With GGA-PBE, we obtain for Cr2O4Sr (Fd-3m) a ΔHf of -2.14 eV atom⁻¹.
Calculations on Ca4NiO5 (Immm) with r2SCAN+U yield a computed direct band gap of 1.85 eV.
Calculations on bismuth telluride chloride (BiTeCl) (P6_3mc) with HSE yield a computed direct band gap of 1.84 eV. Experimentally, it has a band gap of 0.7 eV (polar hexagonal layered, optical spectroscopy).
Calculations on AsCTa2 (P6_3/mmc) with r²SCAN yield a computed energy gap of 0.00 eV.
With HSE06+D3, we obtain for SrSiOTeSe (P212121) a computed direct band gap of 2.98 eV and a D_calc of 4.83 g cm⁻³.
Calculations on LiNbO3-type zinc metatitanate (R3c) with r²SCAN yield a ΔHf of -2.63 eV atom⁻¹. As measured, ZnTiO3 (R-3) has a formation enthalpy of -309.1 kcal/mol (298 K).
Calculations on LiSrAs (P-6m2) with r²SCAN yield an atomic volume of 23.9 A^3/atom. In the lab, LiSrAs (Pnma) shows a volume of 23.13 Å³/atom (295 K, diffraction).
Calculations on orthoferrite ytterbium ferrite with r2SCAN+U yield an average discharge voltage to a 1.5 V cutoff vs. Li metal of 1.68 V, a Li storage capacity down to 1.5 V of 218 mAh/g, a ΔV/V0 after Li uptake to a lower cutoff of 1.5 V of 45 % and a maximum relative contribution of iron reduction to the capacity of 100 %.
With vdW-DF3-opt2, we obtain for Bi2GaInO6 (Cm) an atomic volume of 14.6 A^3/atom.
With r²SCAN, we obtain for the InMgSc (01-12) surface (P3m1) a specific surface energy of 0.95 J m-2.
Calculations on LiSnTa2S4 (R-3m) with r2SCAN+rVV10 yield a magnetization M of 0.00 μB/atom.
With r²SCAN, we obtain for CaGa2O(BO3)2 (R32) a ΔHf of -2.53 eV atom⁻¹.